Calculated properties

crystal	space group	case	functional	remark	result	expt.
Ti2VC3	Immm	-	HISS	-	DOS within ~0.2 eV of E_F 0.225 states/eV per atom; G_H 236.9 GPa; Young's modulus (Voigt–Reuss–Hill average) 568.9 GPa; Hill-averaged Poisson ratio 0.201; longitudinal sound speed in the polycrystalline material 10.83 km s⁻¹; transverse elastic wave velocity in the polycrystal 6.628 km s⁻¹	-
half-Heusler TiIrAs	-	-	r2SCAN	-	hole effective mass m_h* harmonically averaged over directions 0.401 m_0; G_H 70.28 GPa; Young's modulus (Voigt–Reuss–Hill average) 187.2 GPa; second-order elastic constant C11 255.7 GPa; second-order elastic constant C12 151.1 GPa	-
La3NOSe2	C2/m	-	PBEsol	-	hole effective mass m_h* harmonically averaged over directions 1.349 m_0; maximum zone-centre phonon frequency ω_max of the modelled cell 529.0 cm⁻¹	-
TaW3	Immm	-	SevenNet-0 (machine-learned potential)	-	wavenumber of the lowest-lying optical phonon at the Brillouin zone centre (negative if imaginary) 76.22 cm⁻¹	-
tetragonal Ni5Au	P4/mmm	-	EAM (force field)	-	volume 12.0 Å³/atom	-
tetragonal AlB2N2P	I-4m2	-	PBE0	-	calculated E_g 2.85 eV	-
tetragonal HfTi2In	P4/mmm	-	PBEsol	-	volume 18.6 Å³/atom	-
tetragonal Pb2TiNbO6	P4/mmm	-	r2SCAN	-	wavenumber of the lowest-lying optical phonon at the Brillouin zone centre (negative if imaginary) -45.58 cm⁻¹	-
SiO2	P6322	-	optB88-vdW	-	volume 15.4 Å³/atom	SiO2 (P3121): volume 12.62 Å³/atom (diffraction)
tetragonal MoZnAl2	I-4m2	-	LDA+SOC	doubtful: the average over energy may be far from the value at the Fermi level itself, and can even change the other way	DOS within ~0.2 eV of E_F 0.131 states/eV per atom	-
rhombohedral Ca2AsPS6	R3	(0001) plane strained biaxially by +0.5%	r²SCAN+D3(BJ)	-	volume 24.3 Å³/atom	-
SrMgSi3	I-4m2	-	PBEsol	-	DOS within ~0.2 eV of E_F 0.298 states/eV per atom; direction-averaged ω_p 4.727 eV; ħω_p,ab 4.869 eV; intraband plasma energy for polarisation parallel to the c axis 4.427 eV; mean ρ_0 × λ over crystal directions 18.15 10⁻¹⁶ Ω m²; resistivity–mean free path product in the basal plane 17.59 10⁻¹⁶ Ω m²	-
trigonal KBaBiI6	P312	-	PBEsol	-	second-order elastic constant C33 9.70 GPa; second-order elastic constant C44 3.10 GPa; Hill-averaged Poisson ratio 0.373; longitudinal sound speed in the polycrystalline material 1.728 km s⁻¹; transverse elastic wave velocity in the polycrystal 0.778 km s⁻¹; θ_D^el 71.34 K	-
HfFeNiSi2	I-4m2	-	PBEsol	without LO-TO splitting	maximum zone-center phonon frequency (no LO-TO splitting) 528 cm⁻¹	-
tetragonal AgAl3As2Te2	P-4m2	-	r2SCAN	-	calculated E_g 1.17 eV	-
ZrTa2C	P63/mmc	-	HSE12s+SOC	-	calculated E_g 0.00 eV	-